Rb2CrF6 (Fm-3m): theory against experiment

Volume
- calculated, PBEsol: 16.87 Å³/atom
- calculated, PBE: 17.89 Å³/atom
- calculated, LAK: 16.37 Å³/atom
- calculated, r2SCAN+U: 17 Å³/atom
- calculated, revTPSS: 18.02 Å³/atom
- calculated, MACE-MPA-0 (machine-learned potential): 20.58 Å³/atom
- experiment: 17.20 Å³/atom (diffraction)

Lattice constant a
- calculated, PBEsol: 8.468 Å
- calculated, r²SCAN: 8.481 Å
- experiment: 8.506 Å (cubic)
- experiment: 8.51 Å (cubic)